{"compound": "Cu-Al compound Cu2Al3", "space_group": "Immm, No. 71", "method": "GGA-PBEsol", "theoretical band gap [eV]": 0.00}
{"compound": "iron cobalt selenide FeCo8Se8", "space_group": "Fm-3m, No. 225", "method": "GGA-PBEsol", "theoretical band gap [eV]": 0.00}
{"compound": "Li2 S1 Sb2 Se3", "space_group": "P1, No. 1", "method": "WC", "theoretical band gap [eV]": 0.00}
{"compound": "indium aluminum phosphide InAl2P3", "space_group": "P3m1, No. 156", "system": "(11-20) surface plane, d_slab = 8.0 Å", "method": "HSE06@PBE", "theoretical band gap [eV]": 2.14}
{"compound": "Cd3 Se1 Te3 Zn1", "space_group": "R3m, No. 160", "method": "HSE", "theoretical band gap [eV]": 1.36}
{"compound": "Pb4SeSTe2", "space_group": "P4/mmm", "method": "GGA-PBE", "remark": "doubtful: the gap is so narrow that the bands may be crossed or inverted", "theoretical band gap [eV]": 0.14}
{"compound": "Mn2PdNi", "system": "(110) film, about 8 Å thick (on the ordered crystal's own axes), with V for the outermost Mn", "method": "GGA-PBE", "theoretical band gap [eV]": 0.00}
{"compound": "ordered Sn0.25Si0.75C", "space_group": "P3m1, No. 156", "method": "HSE06@PBE", "theoretical band gap [eV]": 1.95}
{"compound": "Al1 Ga1 N1 P1(11-20) slab", "space_group": "P3m1, No. 156", "system": "d_slab = 7.1 Å", "method": "HSE", "theoretical band gap [eV]": 1.95}
{"compound": "calcium magnesium fluoride CaMgF4", "space_group": "P4/mmm, No. 123", "method": "GW (G₀W₀@PBE)", "theoretical band gap [eV]": 10.00}
{"compound": "sodium cadmium tin sulfide Na2CdSnS4", "space_group": "I-42m, No. 121", "system": "(001) surface plane, d_slab = 6.6 Å", "method": "GGA-PBE", "theoretical band gap [eV]": 0.67}
{"compound": "CuPt-ordered InSb0.5As0.5(11-20) slab", "system": "d_slab = 4.4 Å", "method": "WC", "theoretical band gap [eV]": 1.35, "observed": "InSb0.5As0.5 (alloy, zinc blende, F-43m): band gap 0.11 eV (film, 5 K, magneto-infrared transmission)"}
{"compound": "beta-silicon nitride(0001) slab", "space_group": "P63/m, No. 176", "system": "d_slab = 4.4 Å", "method": "PBE0@PBE", "theoretical band gap [eV]": 3.41, "observed": "bulk Si3N4 (amorphous): band gap 5.0 eV (298 K)"}
{"compound": "C3 Ge2 Si1(010) slab", "space_group": "Cm, No. 8", "system": "d_slab = 9.6 Å", "method": "HSE", "theoretical band gap [eV]": 0.49}
{"compound": "Ga3AlAs4", "space_group": "Cm", "method": "PBE0@PBE", "theoretical band gap [eV]": 2.18, "observed": "Ga0.75Al0.25As (alloy, F-43m): band gap 1.81 eV (film, 300 K, direct, reflectivity)"}
{"compound": "spinel cadmium gallate", "space_group": "Fd-3m, No. 227", "method": "PBE0@PBE", "theoretical band gap [eV]": 4.00, "observed": "band gap 3.5 eV (powder, diffuse reflectance)"}
{"compound": "titanium monosulfide(11-20) slab", "space_group": "P-6m2, No. 187", "system": "d_slab = 6.5 Å", "method": "GGA-PBE", "remark": "doubtful: the gap is so narrow that the bands may be crossed or inverted", "theoretical band gap [eV]": 0.02}
{"compound": "Ba1 C1 Cd2 Te1", "space_group": "P3m1, No. 156", "method": "HSE", "theoretical band gap [eV]": 0.58}
{"compound": "cadmium mercury zinc sulfide CdHgZnS3", "space_group": "Cm, No. 8", "system": "(010) surface plane, d_slab = 8.1 Å", "method": "GGA-PBE", "theoretical band gap [eV]": 1.44}
{"compound": "Bi2 S1 Sb2 Se5", "space_group": "Pm, No. 6", "method": "PBE0@PBE", "theoretical band gap [eV]": 0.83}
{"compound": "Bi1 Sb1 Se1 Te2", "system": "2D sheet", "method": "revTPSS", "theoretical band gap [eV]": 0.84}
{"compound": "iridium platinum silicide IrPtSi2", "system": "(100)-oriented slab, thickness ≈ 7 Å, indices referred to the ordered cell, Ru substituted for the outermost Ir", "method": "LDA", "theoretical band gap [eV]": 0.00}
{"compound": "calcium aluminum silicide CaAl2Si2", "space_group": "P-3m1, No. 164", "system": "(11-20) surface plane, d_slab = 8.3 Å", "method": "GGA-PBE", "theoretical band gap [eV]": 0.44, "observed": "bulk CaAl2Si2 (CaAl2Si2 type, P-3m1): band gap 0 eV (a metal, no gap)"}
{"compound": "Al2PAs", "space_group": "Pmn21", "method": "r²SCAN", "theoretical band gap [eV]": 2.05}
{"compound": "potassium iodide(110) slab", "space_group": "Pm-3m, No. 221", "system": "d_slab = 9.2 Å", "method": "r²SCAN+D4", "theoretical band gap [eV]": 3.69, "observed": "bulk KI (rocksalt, Fm-3m): band gap 6.0 eV"}
{"compound": "ferroelectric lithium niobate", "space_group": "R3c, No. 161", "method": "HSE06@PBE", "theoretical band gap [eV]": 5.46, "observed": "band gap 4.2 eV (trigonal, single crystal)"}
{"compound": "lithium nitride", "space_group": "P6/mmm, No. 191", "method": "HSE06@PBE", "theoretical band gap [eV]": 2.08, "observed": "band gap 2.18 eV (hexagonal alpha-Li3N, single crystal, optical measurement)"}
{"compound": "CdO", "space_group": "Fm-3m", "method": "HSE", "theoretical band gap [eV]": 0.93, "observed": "optical gap 2.1 eV (mostly optical gaps, may exceed electronic gap)"}
{"compound": "hexagonal close-packed titanium(0001) slab", "system": "d_slab = 18.6 Å", "method": "PW91", "theoretical band gap [eV]": 0.00, "observed": "bulk Ti (P63/mmc): band gap 0 eV (a metal, no gap)"}
{"compound": "AgCuBr2", "space_group": "P3m1", "method": "GGA-PBEsol", "theoretical band gap [eV]": 0.28}
{"compound": "Ag1 Au1 Bi1 K4 Sb1", "space_group": "Cm, No. 8", "method": "r²SCAN", "theoretical band gap [eV]": 1.32}
{"compound": "Ru2Rh4CoPtAl8", "space_group": "I4mm", "method": "GGA-PBEsol", "theoretical band gap [eV]": 0.00}